| Crystal | Symmetry | Case | Functional | Remark | Result | experiment |
|---|---|---|---|---|---|---|
| 2H-SrNiO<sub>3</sub> | - | under 6 GPa | vdW-DF | - | CBM effective mass 1.33 m₀ | - |
| trigonal Cd<sub>2</sub>Hg<sub>2</sub>SSe<sub>3</sub> | P3m1, no. 156 | - | PET-OMAD-S (machine-learned potential) | without LO-TO splitting | highest phonon wavenumber at q = 0 (without LO–TO splitting) 251 cm⁻¹ | - |
| orthorhombic CO<sub>2</sub> | Pnma, no. 62 | - | PET-MAD-S 1.6+D3(BJ) (machine-learned potential) | - | volume per atom 14 Å3/atom | CO2 (Pa-3): volume = 14.82 Å³/atom (150 K, diffraction) |
| orthorhombic Ti<sub>5</sub>VAg<sub>8</sub> | Cmmm, no. 65 | biaxially strained by -2.4% in the (001) plane | PBEsol+DMFT | not the ground state | largest lasting magnetic moment of any d shell in the paramagnetic regime 2.669 μ_B; largest instantaneous d-shell magnetic moment 3.055 μ_B | - |
| CdSr2RhO5 | Immm | - | GGA-PBEsol | - | volume per atom 14 Å3/atom | - |
| monoclinic Cu<sub>4</sub>LiAl | C2/m, no. 12 | ε_[001] = +2%, uniaxial | HISS | doubtful: it relaxed to a cell whose proportions differ from the given one's by over 8% | average DOS within approximately ±0.2 eV of the Fermi level 0.223 states/eV per atom; strain energy 1.072 meV atom⁻¹; uniaxial normal stress (compression negative) 1.051 GPa | - |
| monoclinic Cu<sub>4</sub>AlInS<sub>6</sub> | Cm, no. 8 | ε_[001] = -1%, uniaxial | CHGNet 0.3.0 (machine-learned potential) | - | volume per atom 19 Å3/atom | - |
| monoclinic MoSnS<sub>2</sub>Se<sub>2</sub> | C2/m, no. 12 | - | rVV10 | - | bulk modulus B<sub>0</sub> 41 GPa | - |
| rhombohedral LaCdPS | R-3m, no. 166 | - | GGA-PBEsol | - | heat of formation -1.2 eV/atom | - |
| SrAl2As2 | R-3m | - | vdW-DF3-opt2 | - | theoretical E<sub>g</sub> (direct) 0.508 eV | - |
| monoclinic Cu<sub>2</sub>Ni<sub>3</sub>Sn<sub>2</sub> | C2/m, no. 12 | - | r²SCAN | - | minimum distance from Sn to its nearest neighbors 2.505 Å; distance from tin to the furthest atom in its first coordination sphere 2.598 Å | - |
| Mg3Y3RhAgCu | P-6 | - | MN12-SX | doubtful | average DOS within approximately ±0.2 eV of the Fermi level 0.677 states/eV per atom | - |
| Y6C2N | C2/m | -1.5% biaxial strain in the (010) plane | SevenNet-l3i5 (machine-learned potential) | - | volume per atom 22 Å3/atom | - |
| Al | - | - | GGA-PBEsol | - | longitudinal acoustic velocity (polycrystalline average) 6.696 km/s; S-wave velocity of the polycrystalline material 3.345 km/s; elastic-constant Debye temperature T<sub>D</sub> 441.9 K | longitudinal speed of sound = 6.4 km/s (isotropic material), transverse speed of sound = 3.13 km/s (at 5 MHz), Debye temperature = 428 K (compiled low-temperature limit) |
| tetragonal Rh<sub>4</sub>AuPb<sub>3</sub> | P4/mmm, no. 123 | - | PET-OMat-S (machine-learned potential) | - | volume per atom 18 Å3/atom | - |
| Pb4Sn2Te3Se3 | C2/m | - | r²SCAN | - | heat of formation -0.5 eV/atom | - |
| hexagonal Ag<sub>9</sub>InSn<sub>2</sub> | P-6m2, no. 187 | biaxially strained by -1.5% in the (0001) plane | r²SCAN | - | out-of-plane strain normal to (0001) 1.076 % | - |
| tetragonal Mn<sub>3</sub>FePt<sub>4</sub> | P4/mmm, no. 123 | - | rVV10 | not the ground state | net magnetization 2.0 μ_B/atom | - |
| tetragonal Ni<sub>3</sub>PdPt<sub>4</sub>Pb<sub>4</sub> | I4mm, no. 107 | biaxially strained by -1.5% in the (100) plane | BLYP | - | average DOS within approximately ±0.4 eV of the Fermi level 0.764 states/eV per atom | - |
| triclinic C<sub>20</sub>H<sub>16</sub>Cl<sub>4</sub>Cu<sub>4</sub>P<sub>4</sub> | P-1, no. 2 | - | HSE06+D3(BJ) | without LO-TO splitting | highest phonon wavenumber at q = 0 (without LO–TO splitting) 3213 cm⁻¹ | - |
| tetragonal PdFeCl<sub>4</sub> | I-4, no. 82 | ↑↓↑↓ spin order | rMS-RPBEl | - | max. atomic spin moment m<sub>s</sub> 3.480 μ_B | - |
| tetragonal MgZnO<sub>2</sub> | I-42d, no. 122 | - | GGA-PBEsol | without LO-TO splitting | highest phonon wavenumber at q = 0 (without LO–TO splitting) 546 cm⁻¹ | - |
| tetragonal CaAl<sub>2</sub>S<sub>4</sub> | I422, no. 97 | ε_[100] = -1.6%, uniaxial | GGA-PBEsol | - | CBM effective mass 0.47 m₀ | - |
| monoclinic ZrNbS<sub>4</sub> | P2/m, no. 10 | - | r2SCAN+D3(BJ) | - | ρ<sub>calc</sub> 4.151 g/cc; average nearest-neighbour interatomic distance 2.494 Å; cell length a 5.853 Å; cell length b 3.498 Å; lattice constant c 6.104 Å; conventional unit-cell parameter β 90.39 ° | - |
| 1T'-TaTe<sub>2</sub> | - | biaxially strained by +1.5% in the (100) plane | r2SCAN+D3(BJ) | - | distance from tantalum to the furthest atom in its first coordination sphere 2.910 Å; out-of-plane strain normal to (100) -1.388 % | - |
| tetragonal InAlB<sub>2</sub>P<sub>4</sub> | I-42m, no. 121 | - | r²SCAN | - | harmonic average of the effective mass of holes over crystal directions 0.286 m₀; isotropic shear modulus μ (Hill approximation) 72.22 GPa; Young's modulus (Voigt–Reuss–Hill average) 177.5 GPa; c<sub>11</sub> 164.5 GPa; c<sub>12</sub> 75.84 GPa | - |
| rhombohedral RbPrTe<sub>2</sub> | R-3m, no. 166 | - | SevenNet-0 (machine-learned potential) | - | heat of formation -1.5 eV/atom | - |
| SrPb2Sb2 | R-3m | - | LAK | - | volume per atom 39 Å3/atom | - |
| monoclinic Bi<sub>2</sub>WO<sub>6</sub> | C2/m, no. 12 | - | GW (G₀W₀@r2SCAN) | - | theoretical energy band gap 3.1 eV | - |
| rhombohedral KAsSeTe | R3m, no. 160 | - | GGA-PBEsol | - | CBM effective mass 0.12 m₀ | - |
| orthorhombic Ti<sub>3</sub>Rh<sub>2</sub>Cu<sub>2</sub>Al | Pmm2, no. 25 | - | r²SCAN | - | distance from titanium to the furthest atom in its first coordination sphere 3.095 Å | - |
| Cd3Zn2Se2Te3 | R3m | +6.75% shear strain between [1-100] and [0001] | TPSS | - | theoretical energy band gap 0.5 eV | - |